Simulation summary

Al2PAs (P-4m2, No. 115) by DFT (PBEsol) => ρ 3.065 g/cm³, mean NN distance 2.400 Å, cell length a 3.942 Å, unit cell dimension c 5.574 Å, ⟨dNN⟩ (Al site, 4-fold coordination) 2.414 Å
cubic BaTiO3 by r2SCAN meta-GGA (remark: without LO-TO splitting) => highest Γ-point phonon frequency 472 1/cm; vs measured: BaTiO3 (P4mm): highest zone-centre phonon = 515 cm⁻¹ (single crystal, Raman)
IrNiSi2 (Pm, No. 6) by DFT (PBEsol) => cell volume per atom 13.1 Å3/atom
SiO2 (I-42d) by DFT (PBE) => lowest Γ-point phonon frequency excluding acoustic modes (imaginary reported as negative) 137.7 1/cm